CdZn2STe2 (I-4m2), uniaxial strain ∥ [001]: -1.5% | HSE06 | average lateral strain: 0.568 %
NiAu2In4 (R-3m) | PBEsol | V/N: 21 Å3/atom
Y2Zn2NiPtGe4 (C222) | HSE03 | theoretical electronic band gap: 0.0 eV
ZrPtS4 (Cm) | HSE06+D3(BJ) (remark: without LO-TO splitting) | ω_max(Γ): 387 cm-1
CuAlCl4 (C2) | r2SCAN | theoretical electronic band gap: 3.2 eV; vs observed: CuAlCl4 (P-42c): optical gap = 4.39 eV (powder, diffuse reflectance)
SrBi2HfO6 (R3), pressurized to 4 GPa | PBEsol | theoretical electronic band gap: 3.0 eV
ordered CdS0.6Te0.4 (C2) | PET-OMAD-S (machine-learned potential) | GH: 15.23 GPa | modulus of elasticity (Hill average): 41.55 GPa | maximum zone-centre phonon frequency ω_max of the modelled cell: 275.7 cm-1 | νH: 0.364 | speed of sound (longitudinal, polycrystalline): 3.631 km s⁻¹ | aggregate shear-wave velocity VS: 1.681 km s⁻¹
TiCuAl (P63/mmc) | r2SCAN (remark: doubtful) | basal-plane ρe-ph at 300 K: 113.4 uOhm cm | c-axis ρe-ph at 300 K: 33.40 uOhm cm | electron-phonon coupling constant λ: 0.787 | electronic mean free path at T = 300 K: 1.796 nm
ordered In0.5Al0.5P (I-42d) | LDA | V/N: 22 Å3/atom
KS8 (I4/mmm) | r2SCAN | V/N: 30 Å3/atom
Pd3Cu (Pmm2) | r2SCAN | bulk modulus K: 177 GPa
2H-metallic silver, +2% isotropic strain within the (11-20) plane | r2SCAN | electronic density of states near the Fermi level (within about 0.2 eV): 0.266 states/eV per atom | Fermi velocity averaged over the Fermi surface: 14.44 10⁵ m/s | strain energy: 6.506 meV per atom | average in-plane stress (tensile positive): 3.234 GPa
Si4CGe3 (P-4m2) | HSE06 (remark: doubtful: it includes the strain energy of another functional's geometry) | enthalpy of formation: 0.3 eV per atom
Sc4HfTiIr6 (C2/m), +0.5% isotropic strain within the (100) plane | PET-OMat-S (machine-learned potential) | lowest ω_opt(Γ) (< 0 if imaginary): 63.05 cm-1
YAu2Zn3 (P6/mmm) | PBEsol | bulk modulus K: 116 GPa
Mo3AlCN (P-3m1) | PBEsol (remark: without LO-TO splitting) | ω_max(Γ): 706 cm-1
AgHg2InSe2S2 (Cm) | PET-OMat-S (machine-learned potential) | enthalpy of formation: -0.3 eV per atom
Ta2HfW5 (P-4m2) | rev-vdW-DF2 | electronic density of states near the Fermi level (within about 0.2 eV): 0.726 states/eV per atom
GaSbO4 (gallium antimonate) (F-43m) | HSE06 (remark: doubtful) | hole effective mass mh* harmonically averaged over directions: 2.530 m₀
LiMgH3 (R3c), +2.25% shear, axes [11-20] and [1-100] | r2SCAN (remark: without LO-TO splitting) | ω_max(Γ): 1431 cm-1
Cu3SbS4 (P-43m), +1.2% uniaxial strain along [111] | r2SCAN | lowest ω_opt(Γ) (< 0 if imaginary): 75.39 cm-1
V5Ge (Cmmm) | PBEsol | electronic density of states near the Fermi level (within about 0.2 eV): 0.904 states/eV per atom | GH: 69.08 GPa | modulus of elasticity (Hill average): 185.6 GPa | orientationally averaged unscreened plasma frequency: 3.311 eV | bulk resistivity × MFP, directional mean: 12.90 10⁻¹⁶ Ω m² | νH: 0.344
Pb3Zn2STe4 (Cm) | vdW-DF3-opt1 | hole effective mass mh* harmonically averaged over directions: 0.643 m₀
Ca3PbS4 (P4/mmm) | PBEsol | aggregate shear-wave velocity VS: 3.038 km s⁻¹ | θD^el: 351.2 K
Rb2NaTiOF5 (I4mm) | PBEsol | one-third of the trace of the high-frequency dielectric tensor: 2.422 | orientationally averaged refractive index in the long-wavelength limit: 1.556 | birefringence Δn (ne − no): 0.046
Nb5Pt (Cmmm) | r2SCAN | V/N: 17 Å3/atom
Ba3SrCu2O4Se2 (I4mm) | LDA (remark: doubtful: it includes the strain energy of another functional's geometry) | energy of mixing ΔE_mix (reference states: Ba2CuO2Se and Sr2CuO2Se, both in space group P4/mmm): 5.252 meV per atom
SnPS3 (R-3) | r2SCAN+rVV10 | unit-cell parameter a: 6.586 angstrom | unit-cell parameter c: 19.22 angstrom | calculated density: 3.393 g/cc | average nearest-neighbor distance ⟨dNN⟩: 2.208 angstrom | minimum first-shell distance around P: 2.034 angstrom | distance from P to its farthest first-shell neighbor: 2.210 angstrom; vs observed: SnPS3 (monoclinic, first modification): density = 3.55 g/cm³ (X-ray density)
TiV5W2 (I4/mmm) | HSE06 | electronic density of states near the Fermi level (within about 0.2 eV): 1.078 states/eV per atom
GaAl2P3 (I-4m2), -2% isotropic strain within the (001) plane | LDA | theoretical electronic band gap: 1.2 eV
Ga3AlP3As (Amm2) | r2SCAN (remark: without LO-TO splitting) | ω_max(Γ): 438 cm-1
Cs4IF3 (Pm-3m) | LDA | one-third of the trace of the high-frequency dielectric tensor: 2.549 | orientationally averaged refractive index in the long-wavelength limit: 1.597 | birefringence Δn (ne − no): 0.000